Computed values

evGW0@PBEsol run on YSc3AlN5 in Imm2 finished: computed smallest direct gap = 1.641 eV, median energy of the optical transitions = 6.285 eV
DFT-HSE06 run on trigonal LaHfSbO6 in P312, No. 149 finished: computed smallest direct gap = 5.269 eV
DFT (LDA) run on rhombohedral In3GaSe4 in R3m, No. 160, (0001) plane strained biaxially by -1% finished: computed smallest direct gap = 0.608 eV
mTASK run on C8H6N2S6 in P21/c, at 0.5 GPa finished: computed smallest direct gap = 1.262 eV
HSE06+D3 run on monoclinic AlAsSe in P2_1/m, No. 11 finished: computed smallest direct gap = 1.883 eV
DFT-HSE06 run on trigonal Cd2Zn2SeTe3 in P3m1, No. 156 finished: computed smallest direct gap = 1.051 eV
SCAN run on trigonal Cs2NiTeO6 in P-3m1, No. 164, external pressure of 16 GPa finished: computed smallest direct gap = 2.137 eV
rSCAN run on wurtzite cadmium monosulfide in P6_3mc, No. 186, ε_[1-100] = +0.5%, uniaxial finished: computed smallest direct gap = 1.415 eV; vs measured: unstrained CdS (wurtzite, P63mc): band gap = 2.42 eV (at Γ)
DFT-HSE06 run on Cu2CaGeTe4 in I-4 finished: computed smallest direct gap = 0.739 eV, hole mass (harmonic mean over directions) = 0.308 m_e
LAK run on monoclinic CsKO2 in C2/c, No. 15 finished: computed smallest direct gap = 2.419 eV
vdW-DF-C09 run on monoclinic Ba2Ge2AsP3 in C2, No. 5, ε_[001] = +0.8%, uniaxial finished: computed smallest direct gap = 0.398 eV
HSE06+D3(BJ) run on orthorhombic HfSeTe in Immm, No. 71, external pressure of 4.5 GPa (remark: doubtful) finished: computed smallest direct gap = 0.727 eV
HSE06+D3(BJ) run on trigonal Ga7AlTe2Se6 in P3m1, No. 156, ε_[1-100] = -1%, uniaxial finished: computed smallest direct gap = 1.699 eV
r2SCAN0 run on B-Ta2O5 in C2/c finished: computed smallest direct gap = 5.937 eV; vs measured: Ta2O5 (Amm2): band gap = 4.0 eV (powder, diffuse reflectance)
DFT-HSE06 run on orthorhombic Al5Sb3Te3 in Pmm2, No. 25, (001) plane strained biaxially by +0.5% finished: computed smallest direct gap = 1.583 eV, energy relative to the unstrained cell = 0.331 meV/atom, mean in-plane stress, positive in tension = 0.347 GPa
HSE06+D3 run on trigonal molybdenum(VI) fluoride in P-31m, No. 162 finished: computed smallest direct gap = 6.111 eV